Calculated properties

DFT (LDA) run on YB2C in Pbam, (100) surface, 10.0 Å film (remark: doubtful: it includes the strain energy of another functional's geometry) finished: surface energy per unit area = 2.95 J m-2
DFT-r2SCAN run on MgZn3Sn2O8 in Imm2, neutral Zn vacancy (6-fold site), 28-atom cell finished: mean outward relaxation of the nearest neighbours around the defect = 0.150 Å, displacement d_max of the most displaced host atom = 0.197 Å
DFT-HSE06 run on tetragonal SrMnP in P4/nmm, tetragonal, Fe substituting for Mn, 1 in 8 (remark: doubtful) finished: ΔE_sub = 0.21 eV
DFT-r2SCAN run on rhombohedral Y₂Fe₁₇, neutral Y vacancy, 38-atom cell finished: density of electronic states g(E) within roughly 0.4 eV on either side of the Fermi level = 0.632 states/eV per atom, spin polarisation near the Fermi level = -55.93 %, total spin moment per cell = 88.52 μB, maximum site-projected spin moment = 2.998 μB
DFT-HSE06 run on Sc2InAlN4 in P4/mmm finished: formation energy per atom = -1.19 eV atom⁻¹
PBEsol+DMFT run on tetragonal Sr₂CuCrO₃S (100) in P4/nmm, tetragonal, 7.7 Å film finished: long-time d-shell moment in the paramagnet (maximum over sites) = 2.902 μB, largest unscreened (instantaneous) d-shell local moment = 3.048 μB
DFT-r2SCAN run on Hf2PdCu2 in P4/mbm, (100) surface, 6.8 Å film finished: theoretical bandgap = 0.00 eV
r²SCAN+rVV10 run on Sc₂Se₃ (scandium(III) selenide), Pb substituting for Sc in a sheet, 1 in 14 (remark: doubtful) finished: CBM depth below vacuum = 6.19 eV
r²SCAN+SOC run on monoclinic In₂AlAsSb₂ in Pm, monoclinic, neutral In vacancy (site 2 of 4), 24-atom cell, from the pure elements (remark: doubtful: it includes the strain energy of another functional's geometry) finished: defect formation energy = 2.60 eV
HISS run on monoclinic Ca₃V₂O₈ (calcium orthovanadate) in C2/m, monoclinic, Nb substituting for vanadium, 1 in 8 finished: theoretical maximum bandgap in the neighbourhood of the Fermi energy = 6.038 eV, theoretical HOMO-LUMO gap = 6.038 eV; vs observed: undoped Ca3V2O8 (R3c): optical gap = 3.55 eV (powder, UV-vis diffuse reflectance onset)
DFT-PBEsol run on MgSc5Zn4 in P4/mmm, (101) surface, 9.7 Å film finished: vacuum work function = 3.66 eV
BEEF-vdW run on orthorhombic DySI in Pmmn, orthorhombic, two-dimensional (2D) nanosheet, 1 layer (remark: not the ground state) finished: CBM depth below vacuum = 6.51 eV